Simulation summary

Ba$_{4}$Au$_{3}$Si$_{20}$ (Pm$\bar{3}$n) by r2SCAN => bulk modulus K 85 GPa
Mg$_{3}$FeO$_{4}$ (C2/m) by r²SCAN+U => bulk modulus K 168 GPa [expt.: Mg3FeO4 (alloy, Fm-3m): bulk modulus = 162 GPa (X-ray diffraction in a diamond anvil cell at 300 K)]
MgAgBi (F-43m) by r²SCAN+rVV10 => bulk modulus K 61 GPa
9R perovskite BaSiO$_{3}$ by r2SCAN => bulk modulus K 149 GPa
Sc6Ni16Ge7 (Fm-3m) by r2SCAN => bulk modulus K 162 GPa
ScTi2W (Fm-3m) by r2SCAN => bulk modulus K 126 GPa
alpha-PbO2-type GeO2 (Pbcn) by r2SCAN => bulk modulus K 263 GPa [expt.: bulk modulus = 256 GPa (powder, diamond-anvil X-ray diffraction)]
DyZr$_{3}$Ir$_{2}$ (Pmc2$_{1}$) by r2SCAN => bulk modulus K 124 GPa
Ag$_{2}$CdZn$_{3}$Ga$_{2}$S$_{8}$ (P1) by r²SCAN+rVV10 => bulk modulus K 74 GPa
Ti2Sn3O10 (Cmm2) by r²SCAN+rVV10 => bulk modulus K 223 GPa
hexagonal ZrP (P6$_{3}$/mmc) by r2SCAN => bulk modulus K 142 GPa
anorthite (CaAl2Si2O8) (P-1) by r²SCAN+rVV10 => bulk modulus K 92 GPa [expt.: bulk modulus = 85 GPa (Ca-feldspar)]
Hf9Mo4B (P63/mmc) by r²SCAN+rVV10 => bulk modulus K 153 GPa
Sr$_{3}$AlN$_{3}$ (P6$_{3}$/m) by r2SCAN => bulk modulus K 63 GPa
Ag$_{2}$BiO$_{3}$ (Pnn2) by r2SCAN => bulk modulus K 108 GPa
YSiB (P-6m2) by r2SCAN => bulk modulus K 134 GPa
Gd$_{2}$W$_{4}$O$_{15}$ (P2$_{1}$/c) by r2SCAN => bulk modulus K 48 GPa
BaMg$_{2}$Cu (Cmcm) by r2SCAN => bulk modulus K 27 GPa
MgZr$_{4}$O$_{9}$ (C2/m) by r2SCAN => bulk modulus K 171 GPa
Zr$_{7}$N$_{8}$ (P$\bar{1}$) by r²SCAN+rVV10 => bulk modulus K 238 GPa
LaIn$_{3}$S$_{6}$ (P2$_{1}$/m) by r²SCAN+rVV10 => bulk modulus K 73 GPa
Pr$_{3}$GaTe$_{2}$ (C2/m) by r²SCAN+rVV10 => bulk modulus K 57 GPa
AsPO$_{5}$ (P2$_{1}$2$_{1}$2$_{1}$) by r²SCAN+rVV10 => bulk modulus K 120 GPa
Ba$_{5}$Nb$_{3}$O$_{13}$ (P6$_{3}$/m) by PBEsol => bulk modulus K 57 GPa